First-principles data

| crystal | space group | system | functional | remark | volume [Å³/atom] | measured |
|---|---|---|---|---|---|---|
| A15 V3As | - | - | r2SCAN | - | 13.0 | - |
| AgCuHgGeS4 | I-4, No. 82 | - | r2SCAN | - | 21.4 | - |
| SrCaCuZn | R3m | - | r²SCAN+rVV10 | - | 29.7 | - |
| Hf0.733Zr0.267C | Fm-3m | random alloy | r2SCAN | - | 12.6 | - |
| BSe | P-3m1, No. 164 | - | r²SCAN+rVV10 | - | 16.5 | - |
| NaSnGeCl5 | C2/c, No. 15 | - | r²SCAN+rVV10 | - | 27.9 | - |
| V1.5Fe1.5Se4 | C2/m, No. 12 | random solid solution | r2SCAN | - | 19.2 | - |
| CrTa2S6 | C2/m, No. 12 | - | r²SCAN+rVV10 | - | 19.9 | - |
| ScPTe | Pmmn, No. 59 | - | r²SCAN+rVV10 | - | 22.5 | - |
| Y1.25Lu3.75Ge3 | P63/mcm, No. 193 | random solid solution | r2SCAN | - | 23.4 | - |
| ordered Hg0.25Cd0.75Te | I-42m, No. 121 | - | r²SCAN+rVV10 | - | 34.6 | - |
| RbTi2Br9 | P2/c, No. 13 | - | r²SCAN+rVV10 | - | 30.0 | - |
| Au0.5Fe0.5 | Im-3m, No. 229 | random solid solution | r2SCAN | The cell didn't keep the structure that is given, since it was strained by 21%, so its values are those of a distorted form | 15.1 | - |
| PtTe1.48S0.52 | P-3m1, No. 164 | random solid solution | r²SCAN+rVV10 | - | 23.8 | - |
| Y1.792Sc0.208O3 | Ia-3, No. 206 | random solid solution | r2SCAN | - | 14.6 | - |
| CdGe0.125Si0.875As2 | I-42d, No. 122 | random solid solution | r²SCAN+rVV10 | - | 23.8 | - |
| VSbO5 | C2/c, No. 15 | random solid solution | r2SCAN | - | 10.9 | - |
| Li2Y5In9 | P4/nmm, No. 129 | - | r2SCAN | - | 24.5 | volume 24.20 Å³/atom (293 K, diffraction) |
| GdNiO2 | C2/m | - | r²SCAN+U | - | 16.1 | - |
| ScSiSe3 | R-3, No. 148 | - | r²SCAN+rVV10 | - | 24.3 | - |
| FeSbTe | P21/c | - | r2SCAN | - | 21.4 | - |
| BaAl2GeSi | I4/mmm, No. 139 | random solid solution | r2SCAN | - | 23.4 | - |
| ordered CoSeBr0.5Cl0.5 | Pmm2, No. 25 | - | r²SCAN+rVV10 | - | 19.9 | - |
| Fe2VSe4 | C2/m, No. 12 | - | r2SCAN | - | 20.5 | - |
| Ba2InRuO6 | P-3m1, No. 164 | - | r2SCAN | - | 14.4 | volume 14.34 Å³/atom (diffraction) |
| parkerite-type Rh3Bi2Se2 | - | - | r2SCAN | - | 21.2 | - |
| BaCaNi3 | P3m1, No. 156 | - | r²SCAN+rVV10 | - | 24.5 | - |
| 3R-NbSe2 | R3m, No. 160 | - | r²SCAN+rVV10 | - | 22.5 | volume 21.62 Å³/atom (diffraction) |
| Ni0.5Mn0.5WO4 | P2/c, No. 13 | random solid solution | r²SCAN+U | - | 11.1 | - |
| AgInTeS | I-42d, No. 122 | random solid solution | r²SCAN+rVV10 | - | 28.4 | - |
| Sr2Bi2S5 | P-3m1, No. 164 | - | r²SCAN+rVV10 | - | 26.6 | - |
| Ba0.892Sr0.108O | Fm-3m, No. 225 | random solid solution | r2SCAN | - | 20.9 | - |